Computed values

When Re3Co5 (space group Pmm2) is calculated with DFT (PBEsol), the unit-cell parameter a is 2.609 Å, the cell length b is 4.131 Å, the lattice constant c is 8.911 Å, the calculated density is 14.75 g cm⁻³, the average nearest-neighbour interatomic distance is 2.490 Å and the d_min(Re–first shell) is 2.504 Å. When rhombohedral Ba2LaTaO6 (space group R-3) (+1% biaxial strain in the (0001) plane) is calculated with DFT (PBEsol), the unit-cell parameter a is 6.198 Å, the lattice constant c is 14.56 Å, the calculated density is 7.103 g cm⁻³, the average nearest-neighbour interatomic distance is 2.189 Å, the d_min(Ba–first shell) is 2.721 Å and the distance from Ba to its farthest first-shell neighbor is 3.157 Å. We ran DFT (LDA) on trigonal GaAl5N5P (space group P3m1) and found that its unit-cell parameter a is 3.190 Å, its lattice constant c is 15.74 Å, its calculated density is 3.657 g cm⁻³ and its average nearest-neighbour interatomic distance is 1.929 Å. We ran DFT (PBE) on rhombohedral ZnSiS3 (space group R3c) and found that its unit-cell parameter a is 6.077 Å, its lattice constant c is 16.25 Å, its calculated density is 3.635 g cm⁻³ and its average nearest-neighbour interatomic distance is 2.289 Å. When Co2PtNi2 (space group R-3m) (+1.6% biaxial strain in the (0001) plane) is calculated with DFT (PBEsol), the unit-cell parameter a is 2.612 Å, the lattice constant c is 30.24 Å, the calculated density is 12.00 g cm⁻³, the average nearest-neighbour interatomic distance is 2.461 Å, the d_min(Pt–first shell) is 2.612 Å and the distance from Pt to its farthest first-shell neighbor is 2.634 Å. When nisbite (NiSb2) (-2.4% biaxial strain in the (001) plane) is calculated with DFT (PBE), the unit-cell parameter a is 5.096 Å, the cell length b is 6.216 Å, the lattice constant c is 3.977 Å, the calculated density is 7.966 g cm⁻³, the average nearest-neighbour interatomic distance is 2.509 Å and the d_min(Ni–first shell) is 2.509 Å. In the lab, NiSb2 (Pnnm) shows a = 5.17, b = 6.31, c = 3.83 Å (on the paper's own axes). In the lab, unstrained NiSb2 (marcasite, Pnnm) shows a density of 8.01 g/cm³ (from X-ray cell). We ran DFT (PBE) on rhombohedral AuInSeTe (space group R3m) (+0.8% uniaxial strain along [0001]) and found that its unit-cell parameter a is 4.531 Å, its lattice constant c is 21.87 Å, its calculated density is 6.643 g cm⁻³, its average nearest-neighbour interatomic distance is 2.716 Å, its d_min(Au–first shell) is 2.646 Å and its distance from Au to its farthest first-shell neighbor is 2.646 Å. We ran DFT (PBEsol) on orthorhombic In2AlAsSb2 (space group F222) (+3% biaxial strain in the (001) plane) and found that its unit-cell parameter a is 3.171 Å, its cell length b is 8.083 Å, its lattice constant c is 23.35 Å, its calculated density is 6.382 g cm⁻³, its average nearest-neighbour interatomic distance is 2.832 Å and its d_min(Al–first shell) is 2.829 Å. We ran DFT (LDA) on trigonal Al3BN4 (space group P3m1) (at 6 GPa) and found that its unit-cell parameter a is 2.937 Å, its lattice constant c is 9.508 Å, its calculated density is 3.455 g cm⁻³, its average nearest-neighbour interatomic distance is 1.732 Å, its d_min(B–first shell) is 1.501 Å and its distance from B to its farthest first-shell neighbor is 1.501 Å. When orthorhombic IrWO5 (space group Amm2) is calculated with DFT (r2SCAN), the unit-cell parameter a is 3.759 Å, the cell length b is 3.921 Å, the lattice constant c is 12.34 Å, the calculated density is 8.324 g cm⁻³, the average nearest-neighbour interatomic distance is 1.886 Å and the d_min(O–first shell) is 1.780 Å. We ran DFT (PBE) on WO3 (space group Pbca) and found that its unit-cell parameter a is 7.561 Å, its cell length b is 7.843 Å, its lattice constant c is 7.723 Å, its calculated density is 6.724 g cm⁻³, its average nearest-neighbour interatomic distance is 1.813 Å and its d_min(O–first shell) is 1.787 Å. When WO3 (P21/c) is measured, the density is 7.16 g/cm³ (crystalline, approximate). When monoclinic ordered Sn0.5Ge0.25Si0.25O2 (space group C2) is calculated with DFT (PBEsol), the unit-cell parameter a is 7.040 Å, the cell length b is 7.028 Å, the lattice constant c is 7.669 Å, the calculated density is 4.081 g cm⁻³, the average nearest-neighbour interatomic distance is 1.741 Å and the conventional unit cell angle β is 90.37 deg. We ran DFT (PBE) on rhombohedral Pb3HgMgTe5 (space group R3m) (at 2 GPa) and found that its unit-cell parameter a is 4.442 Å, its lattice constant c is 54.41 Å, its calculated density is 7.955 g cm⁻³, its average nearest-neighbour interatomic distance is 3.098 Å, its d_min(Pb–first shell) is 3.193 Å and its distance from Pb to its farthest first-shell neighbor is 3.252 Å. When monoclinic CdZn2O3 (space group Cm) (-1.5% uniaxial strain along [100]) is calculated with DFT (PBEsol), the unit-cell parameter a is 11.98 Å, the cell length b is 3.346 Å, the lattice constant c is 8.104 Å, the calculated density is 6.141 g cm⁻³, the average nearest-neighbour interatomic distance is 2.001 Å and the d_min(Zn–first shell) is 1.949 Å. We ran r2SCAN+D3(BJ) on hexagonal TiMoS4 (space group P-6m2) (+1.5% biaxial strain in the (0001) plane) and found that its unit-cell parameter a is 3.292 Å, its lattice constant c is 12.07 Å, its calculated density is 3.987 g cm⁻³, its average nearest-neighbour interatomic distance is 2.426 Å, its d_min(Ti–first shell) is 2.423 Å and its distance from Ti to its farthest first-shell neighbor is 2.423 Å. When Rb2SrV2O7 (space group I4/mmm) is calculated with PBE+U, the unit-cell parameter a is 3.891 Å and the lattice constant c is 22.33 Å.